Computed values

compound; space group; system; theory; remark; highest optical phonon frequency at Γ [cm⁻¹]; expt.
ilmenite-type CaSnO3; -; uniaxially strained by -0.5% along [0001]; DFT (PBEsol); without LO-TO splitting; 602; -
FeCoPtNi; #47; -; SevenNet-l3i5 (machine-learned potential); without LO-TO splitting; 256; -
RbBe2BO3F2; #155; -; DFT (PBEsol); without LO-TO splitting; 1291; -
ordered Sc0.75Al0.25N; #12; -2.4% (001) biaxial strain, out-of-plane dimension fixed; DFT (PBEsol); without LO-TO splitting; 704; -
SrSnO2; #160; -; MACE-MPA-0 (machine-learned potential); without LO-TO splitting; 484; -
Mn6IrNi; #187; -; MACE-MPA-0 (machine-learned potential); without LO-TO splitting; 229; -
LiAgClBr; #123; (100) in-plane biaxial strain of +2.4%; MACE-MPA-0 (machine-learned potential); without LO-TO splitting; 130; -
In2GaAlO6; P-6m2; -; DFT (PBEsol); without LO-TO splitting; 717; -
Pt3Te2; -; two-dimensional (2D) nanosheet, +1% in-plane biaxial strain; PET-OMat-S (machine-learned potential); without LO-TO splitting; 192; -
ZnSnO2; P4/nmm; -; rev-vdW-DF2; without LO-TO splitting; 561; -
PbSi6C7; R3m; -; MACE-MPA-0 (machine-learned potential); without LO-TO splitting; 846; -
Cs2HgTe; #225; -; DFT (PBEsol); without LO-TO splitting; 74; -
CSi3; #166; -; DFT (r2SCAN); "doubtful: differences from other cells or methods may come from unequal k-meshes, smearings or other settings; without LO-TO splitting"; 656; -
LaMoGe3; #194; -; MACE-MPA-0 (machine-learned potential); without LO-TO splitting; 256; -
L10 PtNi; -; -; AM05; without LO-TO splitting; 261; -
B7N2P3As2; #44; -; DFT (PBEsol); without LO-TO splitting; 881; -
θ-CuGa2; -; -2.25% (001) biaxial strain, out-of-plane dimension fixed; DFT (r2SCAN); without LO-TO splitting; 262; -
ZrSi2O6; #15; -; rigid-ion Morse (force field); without LO-TO splitting; 1032; -
B2 CuPd; Pm-3m; +2% biaxial strain in the (001) plane, other dimensions held; DFT (PBEsol); without LO-TO splitting; 205; -
Ag2PtGa; #216; -; DFT (PBE); without LO-TO splitting; 160; -
HgO; F-43m; -; WC; without LO-TO splitting; 176; -
ordered In0.5Al0.5Sb; #115; -; PBE+D3(BJ); without LO-TO splitting; 313; -
YScN2; #123; +2% [110] uniaxial strain, lateral dimensions fixed; SevenNet-0 (machine-learned potential); without LO-TO splitting; 498; -
ε-InSe; P-6m2; +1% biaxial strain in the (0001) plane; PET-OMAD-S+D3(BJ) (machine-learned potential); without LO-TO splitting; 225; unstrained InSe (P-6m2): highest zone-centre phonon = 226 cm⁻¹ (Raman scattering)
SrMg2CO; #156; (10-10) in-plane biaxial strain of -0.8%; DFT (PBEsol); without LO-TO splitting; 507; -
TiPd5; #216; -; EAM (force field); without LO-TO splitting; 320; -
alpha-GeTe; -; -; rev-vdW-DF2; without LO-TO splitting; 133; highest zone-centre phonon = 127 cm⁻¹ (rhombohedral ferroelectric, Raman scattering)
LaYRh6Al4; P6/mmm; -; PET-OMat-S (machine-learned potential); without LO-TO splitting; 413; -
CuAlC2O6; #148; (0001) in-plane biaxial strain of +1.5%; DFT (PBEsol); without LO-TO splitting; 1399; -
InGaS3; P63/mmc; -; PET-OMAD-S (machine-learned potential); without LO-TO splitting; 366; -
Mg2PtPb; P63/mmc; -; PET-OMat-S (machine-learned potential); without LO-TO splitting; 286; -
RuPd2NiSi8; Cm; -; PET-OMat-S (machine-learned potential); without LO-TO splitting; 374; -